With DFT-HSE06, we obtain for Zn₂AlNO₂ (100) [Cmc2₁, no. 36] (14.2 Å slab) a specific surface energy of 0.84 J/m2.

With MACE-MPA-0 (machine-learned potential), we obtain for strontium metaniobate (SrNb₂O₆) [P3̄1m, no. 162] a Voigt–Reuss–Hill shear modulus of 38.37 GPa, a Young's modulus (Voigt–Reuss–Hill average) of 101.5 GPa, an elastic tensor component C11 of 205.4 GPa, an elastic tensor component C12 of 108.0 GPa, an elastic tensor component C13 of 51.44 GPa and an elastic tensor component C33 of 103.0 GPa.

Calculations on VRu₃ (101̄0) [P6₃/mmc, no. 194] (9.3 Å slab) with DFT-PBEsol yield a work function φ of 4.80 eV.

Calculations on triiron boride (Fe₃B) [Pnma, no. 62] with DFT-PBEsol yield a cell parameter a of 5.245 angstrom, a b-axis length of 6.522 angstrom, a c lattice constant of 4.320 angstrom, a density ρ of 8.016 g/cm^3, an average distance from each atom to its closest neighbor of 2.044 angstrom and a shortest interatomic distance of 2.031 angstrom. Measurements on it find a = 5.43, b = 6.66, c = 4.45 Å (polycrystal, X-ray and electron diffraction, on the paper's own axes). Measurements on Fe3B (tetragonal, I-4) find a density of 7.3 g/cm³ (theoretical density).

Calculations on Cd₃Zn₂SeTe₄ (100) [I4̄m2, no. 119] (4.4 Å slab) with DFT (LDA) (remark: doubtful: it includes the strain energy of another functional's geometry) yield a specific surface energy of 0.36 J/m2.

Calculations on perovskite YGaO₃ with HSE03+SOC yield a calculated E_gap of 5.57 eV.

With DFT-HSE06, we obtain for a neutral vacant lanthanum site in LaRhAsO [P4/nmm, no. 129] (32-atom supercell, referenced to the pure elements) (remark: doubtful: it includes the strain energy of another functional's geometry) a defect formation enthalpy ΔH_f of 6.18 eV.

Calculations on a neutral vacant nitrogen site in Zr₄BN₂ [P2₁/m, no. 11] (28-atom supercell, referenced to the pure elements) with r2SCAN+D3(BJ)-ATM+SOC (remark: doubtful: it includes the strain energy of another functional's geometry) yield a defect formation enthalpy ΔH_f of 4.42 eV.

Calculations on ZnInNO (100) [Pca2₁, no. 29] (11.7 Å slab) with HISS yield a calculated E_gap of 2.04 eV.

With DFT-r2SCAN, we obtain for a neutral V-on-Rh antisite (site 3 of 3) in V3Rh5 [Amm2] (32-atom cell) an average nearest-neighbor outward relaxation at the defect site of 0.005 angstrom and a largest displacement magnitude among host-lattice atoms of 0.110 angstrom.

Calculations on YZrPSe [R3m, no. 160] with PET-OMat-S (machine-learned potential) yield a volume of 21.5 Å^3/atom.

Calculations on Bi₂Sb₂Te₃ [R3̄m, no. 166] with DFT-HSE06 yield a calculated occupied-unoccupied gap of 0.000 eV.